TiMn2 in P63/mmc
functional: HSEsol
volume: 16 Å³ per atom
expt.: volume = 13.38 Å³/atom (diffraction)

chalcopyrite zinc silicon diphosphide in I4̄2d, no. 122
functional: revPBE
isotropic shear modulus: 52.7 GPa
isotropic Young's modulus: 130 GPa
isotropic Poisson's ratio: 0.229
elastic constant C11: 130 GPa
elastic constant C12: 51.8 GPa
elastic constant C13: 57.0 GPa

CoBr2 in P-3m1
functional: B3LYP
remark: it relaxed far from the starting structure
net moment: 1.0 μB per atom

gadolinium scandium oxide in Pnma, no. 62
functional: DFT-LDA
electronic permittivity: 5.10

dipotassium tetraborate in P1̄, no. 2
functional: PET-OMat (a learned potential that was trained on PBE), at its own relaxed structure and not DFT's
energy of formation: -2.4 eV per atom
expt.: K2B4O7 (phase not stated): formation enthalpy = -796.9 kcal/mol (polycrystal, 298 K, solution calorimetry)

hcp rhenium
functional: revPBE
isotropic shear modulus: 171 GPa
isotropic Young's modulus: 442 GPa
isotropic Poisson's ratio: 0.295
elastic constant C11: 602 GPa
elastic constant C12: 265 GPa
elastic constant C13: 211 GPa
expt.: shear modulus = 180 GPa (polycrystal), Young's modulus = 482.7 GPa, Poisson's ratio = 0.26 (hcp), C11 = 612.5 GPa (single crystal, 300 K), C12 = 277 GPa (hexagonal, single crystal, 293 K, ultrasonic), C13 = 195.9 GPa (hexagonal, single crystal, 293 K, ultrasonic)

Zn3As2 in P42/nmc
functional: HSE06+D3
lattice constant a: 8.240 Å
lattice constant c: 11.584 Å
expt.: a = 8.316, c = 11.76 Å (Zn3P2 type)

KVO3 in Pbcm
functional: revPBE
calculated band gap: 3.0 eV
expt.: band gap = 3.1 eV (powder, 295 K, diffuse reflectance)

Nb₂CAs MAX phase in P6₃/mmc, no. 194
functional: GGA-PBE
energy of formation: -0.7 eV per atom

filled skutterudite CeFe₄P₁₂
functional: BLYP
volume: 15 Å³ per atom

monoclinic potassium chlorate(V) in P2₁/m, no. 11
functional: RPBE
calculated least direct gap: 5.54 eV
expt.: band gap = 8.0 eV (reflection and photoemission yield spectra)

tetragonal spinel manganomanganic oxide
functional: B3LYP
isotropic shear modulus: 54.2 GPa
isotropic Young's modulus: 143 GPa
isotropic Poisson's ratio: 0.316
elastic constant C11: 280 GPa
elastic constant C12: 78.6 GPa
elastic constant C13: 90.2 GPa